DFT results

Q: What does DFT-r2SCAN give for YCo2NiZn2 (space group Cmmm)?
A: The mass density is 7.40 g cm⁻³, the decomposition energy ΔEd (compound minus competing phases) is 105 meV/atom, the cohesive energy per atom is 3.71 eV atom⁻¹ and the density of states at the Fermi level is 0.48 per eV per atom.

Q: What does DFT-r2SCAN give for Pb2TiReO6 (space group C2/m)?
A: The magnetization M is 0.00 μ_B/atom.

Q: What does DFT-r2SCAN give for Ni8Sn (space group I4/mmm)?
A: The mass density is 9.47 g cm⁻³, the decomposition energy ΔEd (compound minus competing phases) is 54 meV/atom, the cohesive energy per atom is 4.50 eV atom⁻¹ and the density of states at the Fermi level is 1.03 per eV per atom.

Task: estimate the DFT-r2SCAN result for bismuth iridate pyrochlore.
Answer: bulk modulus K 205 GPa

Q: What does DFT-r2SCAN give for Sr4ScO5 (space group R-3m)?
A: The magnetization M is 0.04 μ_B/atom.

Task: estimate the BEEF-vdW result for HfMn2C2 (space group P-3m1) (compare: mixture).
Answer: formation energy calculated with the BEEF-vdW functional -0.350 eV atom⁻¹, Bayesian error estimate for the energy of formation (BEEF-vdW) 0.134 eV atom⁻¹, ensemble spread of the energy of decomposition into competing phases 39 meV/atom and ensemble fraction with E < E(competing-phase mixture) 13 %

Task: estimate the DFT-r2SCAN result for chromium nitride (CrN) (space group P6_3/mmc).
Answer: shear modulus μ 199.1 GPa and Young's modulus 478 GPa
As measured, CrN (B1-NaCl, Fm-3m) has a Young's modulus of 400 GPa.

Q: What does DFT-r2SCAN give for Li3Fe4As3P (space group P4mm)?
A: The shear modulus μ is 29 GPa and the Young's modulus is 72 GPa.

Q: What does r2SCAN+rVV10 give for TaFe2As3 (space group Pmc21)?
A: The volume is 15.1 Å³ per atom.

Q: What does DFT-r2SCAN give for dinickel germanide (Ni2Ge) (space group P6_3/mmc) (spin-paired calculation)?
A: The ΔEf is -0.23 eV atom⁻¹.
When Ni2Ge (Pnma) is measured, the formation enthalpy is -26.3 kcal/mol (298 K).

Q: What does r2SCAN+U+rVV10 give for Fe3Si4O12 (space group P-1)?
A: The mass density is 3.48 g cm⁻³ and the decomposition energy ΔEd (compound minus competing phases) is 38 meV/atom.

Task: estimate the DFT-HSE06 result for manganese(III) fluoride (MnF3) (space group C2/c).
Answer: calculated Eg^dir 2.38 eV, mass density 3.41 g cm⁻³ and decomposition energy ΔEd (compound minus competing phases) -94 meV/atom
Experimentally, MnF3 (C2/c) has a density of 3.701 g/cm³ (monoclinic, VF3 type, powder, 291 K, X-ray diffraction).

Task: estimate the r2SCAN+rVV10 result for CaIn2Sb2 (space group R-3m).
Answer: shear modulus μ 24 GPa and Young's modulus 61 GPa

Q: What does DFT-r2SCAN give for Mg4Mn3Ga3 (space group Cmcm)?
A: The mass density is 4.45 g cm⁻³, the decomposition energy ΔEd (compound minus competing phases) is -2 meV/atom, the cohesive energy per atom is 2.67 eV atom⁻¹ and the density of states at the Fermi level is 0.47 per eV per atom.

Task: estimate the r2SCAN+rVV10 result for Mn2SiTe4 (space group Pccm).
Answer: bulk modulus K 16 GPa

Q: What does DFT-r2SCAN give for ZrV2H (space group C2)?
A: The site magnetic moment (max.) is 0.76 μB, the saturation magnetization is 0.00 T and the magnitude of the spin polarization at the Fermi level is 0.00 %.

Task: estimate the DFT-r2SCAN result for Ir2Au3 (space group I4/mmm).
Answer: ΔEf 0.44 eV atom⁻¹

Q: What does the learned potential PET-MAD, at its own relaxed structure and not DFT's give for AuGeN (space group P2_1/m)?
A: The volume V after geometry optimisation with a machine-learned force field is 15.07 Å³ per atom, the formation energy from a machine learning potential at its own optimized geometries is -0.028 eV atom⁻¹ and the machine-learned force field energy above the hull of competing phases at MLFF-optimised geometries is 64 meV/atom.

Q: What does DFT-r2SCAN give for Ni4Sb3Te2 (space group P6_3/mmc)?
A: The volume is 19.7 Å³ per atom.

Task: estimate the DFT-r2SCAN result for Tl4SiO4 (space group I-4).
Answer: volume 22.2 Å³ per atom

Q: What does DFT-r2SCAN give for VCo4 (space group I4/m)?
A: The ΔEf is -0.02 eV atom⁻¹.

Task: estimate the DFT-r2SCAN result for Y4MnFe3O12 (space group P2_1/c).
Answer: site magnetic moment (max.) 3.80 μB, saturation magnetization 0.21 T and min(E_non-FM) − EFM -190 meV per magnetic atom

Task: estimate the r2SCAN+U result for Cr2NbO6 (space group P2/c) (remark: the magnetic order is undecided).
Answer: magnetization M 0.22 μ_B/atom

Q: What does DFT-r2SCAN give for chromium diboride (CrB2) (space group R-3m)?
A: The site magnetic moment (max.) is 1.79 μB, the saturation magnetization is 0.00 T, the magnitude of the spin polarization at the Fermi level is 0.00 % and the min(E_non-FM) − EFM is -48 meV per magnetic atom.
Experimentally, CrB2 (hexagonal C32 (AlB2-type), P6/mmm) has an ordered moment of 0.5 μB (single crystal, for Cr, neutron scattering).

Q: What does r2SCANh give for barium indate (Ba2In2O5) (space group I422)?
A: The volume is 16.9 Å³ per atom.
In the lab, Ba2In2O5 (Ima2) shows a volume of 16.97 Å³/atom (diffraction).

Q: What does r2SCAN+rVV10 give for MnSb2Se5 (space group P-1) (remark: the magnetic order is undecided)?
A: The site magnetic moment (max.) is 3.23 μB, the saturation magnetization is 0.17 T, the magnitude of the spin polarization at the Fermi level is 99 % and the min(E_non-FM) − EFM is 0.0 meV per magnetic atom.

Q: What does DFT-r2SCAN give for La2NiCoO6 (space group R-3)?
A: The shear modulus μ is 76 GPa and the Young's modulus is 200 GPa.

Task: estimate the DFT-r2SCAN result for Fe9Si (space group P6_3/mmc).
Answer: ΔEf -0.03 eV atom⁻¹

Task: estimate the r2SCAN+U result for Mn3FeRe3F21 (space group Cc).
Answer: magnetization M 0.00 μ_B/atom

Q: What does DFT-r2SCAN give for Li22PdTe12 (space group P-4m2)?
A: The mass density is 3.64 g cm⁻³, the decomposition energy ΔEd (compound minus competing phases) is 38 meV/atom, the cohesive energy per atom is 3.00 eV atom⁻¹ and the density of states at the Fermi level is 0.08 per eV per atom.

Task: estimate the r2SCAN+U result for Cu6SnO8 (space group Fm-3m).
Answer: volume 12.8 Å³ per atom

Q: What does PBEsol+DMFT at 600 K with a fixed double counting give for Ti2CoNi3ZnGa (space group R3m) (double counting: fixed, bands: pbesol, kelvin: 600)?
A: The magnetic-ion contribution to the states at the poorer edge of the DMFT gap (0 if there is no gap or a wide band sets it) is 0.00 %.